DFT results

* Ca1 Ir2 O6 Sr1 (space group C2/m), superlattice with 2/2 periodicity: vdW-DF-cx (remark: doubtful: it includes the strain energy of another functional's geometry) heat of formation -1.95 eV/atom
* Al1 Co4 Fe2 Ga1 (space group P4/nmm), superlattice with 2/2 periodicity: PBEsol electronic DOS in a window of about ±0.4 eV centered on the Fermi energy 0.504 states/eV per atom, spin polarisation near the Fermi level -13.29 %, largest atomic spin magnetic moment 2.724 μ_B
* Co1 Pd1 Si2 (space group Pmn2$_{1}$), superlattice with 2/2 periodicity: AM05 (remark: doubtful: it includes the strain energy of another functional's geometry) heat of formation -0.64 eV/atom
* Cs2 Ge1 I6 Sn1 (space group Fm$\bar{3}$m), superlattice with 1/1 periodicity: PBEsol heat of formation -1.09 eV/atom
* Mo2 Ni1 Pt1 (space group Pmm2), superlattice with 1/1 periodicity: WC electronic DOS in a window of about ±0.4 eV centered on the Fermi energy 0.768 states/eV per atom
* Bi4 Mg1 Pb2 Zn1 (space group P4/mmm), superlattice with 1/1 periodicity: r2SCAN calculated band gap 0.00 eV
* K6OS2 (space group P-3m1): MACE-MPA-0 (machine-learned potential) atomic volume 27.6 Å³/atom
* Mn2 Nb1 Ni4 Ta1 (space group P4/mmm), superlattice with 1/1 periodicity: PET-OMat-S (machine-learned potential) bulk modulus K 121 GPa
* lautite (CuAsS) (space group Pnma): r2SCAN atomic volume 19.3 Å³/atom; vs experimental value: volume = 19.37 Å³/atom (diffraction)
* Al1 Bi4 In1 Sr2 (space group Pmma), superlattice with 2/2 periodicity: r2SCAN D$_{calc}$ 7.829 g/cc, mean distance to the closest neighbouring atom 3.432 Å, cell length a 7.060 Å, b-axis lattice constant 4.819 Å, lattice constant c 14.38 Å, mean In–neighbor distance (12 nearest neighbors) 3.567 Å
* Ir1 Ni4 (space group I4/m): PBEsol+SOC electronic DOS in a window of about ±0.4 eV centered on the Fermi energy 1.632 states/eV per atom, largest atomic spin magnetic moment 0.246 μ_B, highest atom-resolved orbital moment m$_{L}$ in absolute value 0.048 μ_B
* Cu1 Ir1 Zr4 (space group P4/mmm): PBEsol heat of formation -0.35 eV/atom
* wurtzite MgS (space group P63mc): HSE06 D$_{calc}$ 2.063 g/cc, mean distance to the closest neighbouring atom 2.450 Å, cell length a 4.031 Å, lattice constant c 6.450 Å, mean Mg–neighbor distance (4 nearest neighbors) 2.452 Å; vs experimental value: MgS (cubic, Fm-3m): density = 2.68 g/cm³ (theoretical density)
* Nb2 Ti1 (space group Cmcm): HSE06 electronic DOS in a window of about ±0.4 eV centered on the Fermi energy 1.071 states/eV per atom
* ZnCN2 (space group R-3m): PET-MAD-S 1.6 (machine-learned potential) atomic volume 10.6 Å³/atom; vs experimental value: ZnCN2 (I-42d): volume = 13.16 Å³/atom (293 K, diffraction)
* oP10-chromium tetraboride: r2SCAN cell length a 4.711 Å, b-axis lattice constant 5.452 Å, lattice constant c 2.848 Å, D$_{calc}$ 4.324 g/cc, mean distance to the closest neighbouring atom 1.788 Å, mean Cr–neighbor distance (12 nearest neighbors) 2.169 Å; vs experimental value: a = 4.747, b = 5.48, c = 2.868 Å (single crystal, single-crystal X-ray diffraction, on the paper's own axes), density = 4.25 g/cm³ (theoretical density)
* Ca1 Pd2 Si1 Sn1 (space group I4mm): PBEsol heat of formation -0.74 eV/atom
* IrGe (space group Pnma): r2SCAN electronic DOS in a window of about ±0.4 eV centered on the Fermi energy 0.483 states/eV per atom
* Al1 Sc2 (space group P6$_{3}$/mmc): revTPSS electronic DOS in a window of about ±0.4 eV centered on the Fermi energy 1.106 states/eV per atom
* LaCoSiP (space group P4/nmm): r2SCAN atomic volume 19.0 Å³/atom
* Au1 Cu1 Ni6 (space group P2/m), superlattice with 1/1 periodicity: TM calculated band gap 0.00 eV
* B2 P1 Sb1 (space group Pmc2$_{1}$): PBEsol+D3(BJ) (remark: doubtful: it includes the strain energy of another functional's geometry) heat of formation 0.05 eV/atom
* Co1 Fe1 Ru4 Sc6 (space group P4/mmm), superlattice with 2/2 periodicity: HSE06 (remark: doubtful: it includes the strain energy of another functional's geometry) heat of formation -0.55 eV/atom
* LiCu4In (space group F-43m): PET-MAD-S 1.6 (machine-learned potential) atomic volume 13.8 Å³/atom
* Fe1 Nb1 Ni2 (space group P4/mmm): PBEsol+DMFT largest persistent d-electron local moment in the paramagnet 0.615 μ_B, max. d-shell μ$_{inst}$ 1.836 μ_B, mass enhancement m*/m 1.635
* Al2 As1 In1 N1 P1 (space group Pm), superlattice with 1/1 periodicity: EV93 calculated band gap 0.00 eV
* L12 CrPt$_{3}$: PET-OMat-S (machine-learned potential) atomic volume 14.9 Å³/atom; vs experimental value: volume = 14.52 Å³/atom (diffraction)
* Al1 Fe2 Hf1 (space group Fm$\bar{3}$m): PET-OMat-S (machine-learned potential) atomic volume 13.5 Å³/atom
* Ga2TeSe, sheet, two layers, turned 180°, Se over Ga: HSEsol (remark: doubtful) electron affinity (EA) 3.63 eV
* As1 Ge1 Mg1 Sb1 (space group P$\bar{4}$), superlattice with 2/2 periodicity: r2SCAN electron effective mass 0.10 m_0
* Al1 Ga1 Ge1 La1 Zn1 (space group P4mm), superlattice with 1/1 periodicity: revTPSS electronic DOS in a window of about ±0.4 eV centered on the Fermi energy 0.439 states/eV per atom
* C1 Ca3 Mg1 (space group Pm$\bar{3}$m): HSE06 electronic DOS in a window of about ±0.4 eV centered on the Fermi energy 0.693 states/eV per atom, Hill-averaged shear modulus G$_{H}$ 17.24 GPa, E$_{VRH}$ 44.95 GPa, c$_{11}$ 80.28 GPa, c$_{12}$ 17.03 GPa, c$_{44}$ 11.21 GPa